Calculations on a nanosheet of Se2W with DFT-PBEsol yield a work function φ of 5.0 eV.

Calculations on HfN (space group P63/mmc) (+1.5% (0001) biaxial strain) with DFT-PBE (remark: doubtful: the k-mesh, or the interpolation on it, may be too coarse) yield a density of states within about 0.2 eV of the Fermi energy of 0.246 states/eV per atom and an average band velocity magnitude at EF of 5.203 10⁵ m/s.

With DFT-PBEsol, we obtain for NiPd2PtSi4 (space group Pm) (under biaxial strain of +2% in the (010) plane, other dimensions fixed) a mean nearest-neighbour (NN) spacing of 2.400 Å, a shortest Ni–X distance (X in the first shell) of 2.369 Å and a distance from Ni to its farthest first-shell neighbor of 2.879 Å.

Calculations on Co5NbRuTa (space group Pmm2) with MACE-MPA-0 (machine-learned potential) (remark: without LO-TO splitting) yield a highest phonon wavenumber at q = 0 (without LO–TO splitting) of 230 cm-1.

Calculations on O2Sn (space group Fd-3m) with WC yield a theoretical minimum direct band gap of 1.410 eV. Experimentally, O2Sn (rutile, P42/mnm) has a band gap of 3.7 eV.

With RPBE, we obtain for SnSiO4 (space group C2221) a theoretical electronic band gap of 3.1 eV.

With DFT-PBEsol, we obtain for Cd2InSbO2 (space group I4/mmm) (at 2.5 GPa) a dilatation ΔV/V of -2.683 %.

With r2SCAN+rVV10, we obtain for Cd3MnTe4 (space group Pmm2) a magnetization M of 0.0 μ_B/atom.

Calculations on α-quartz O2Si (space group P3121) with non-SCC DFTB (tight binding) yield a polycrystalline shear modulus in the Voigt-Reuss-Hill approximation of 35.27 GPa, a polycrystalline Young's modulus (Hill) of 71.65 GPa, a total-energy difference E − E_P3221 of 0.00 meV/atom, a VRH Poisson's ratio of 0.016, a polycrystalline longitudinal elastic wave velocity vl of 5.148 km s⁻¹ and a polycrystalline transverse sound velocity of 3.611 km s⁻¹. Measurements on it find a shear modulus of 45 GPa (quartz, isotropic polycrystalline average), a Young's modulus of 76 GPa (quartz, single crystal, whisker, along whisker axis), a Poisson's ratio of 0.084 (low quartz, 296 K), a longitudinal speed of sound of 6.05 km/s (quartz) and a transverse speed of sound of 4.09 km/s (295 K, Voigt-Reuss-Hill average of measured elastic constants).

With DFT-PBEsol, we obtain for AuCdGe8 (space group Cmmm) (remark: doubtful) a c lattice constant of 6.160 Å.

Calculations on wurtzite CdTe (space group P63mc) with AM05 (remark: without LO-TO splitting) yield a highest phonon wavenumber at q = 0 (without LO–TO splitting) of 141 cm-1. Measurements on CdTe (F-43m) find a highest zone-centre phonon of 141 cm⁻¹ (Raman scattering).

Calculations on Ag2Li (space group P-62m) (ε_[1-100] = -3.6%, uniaxial) with RPBE yield a strain energy per atom of 4.019 meV/atom and a stress along the uniaxial loading direction (positive for tension) of -1.852 GPa.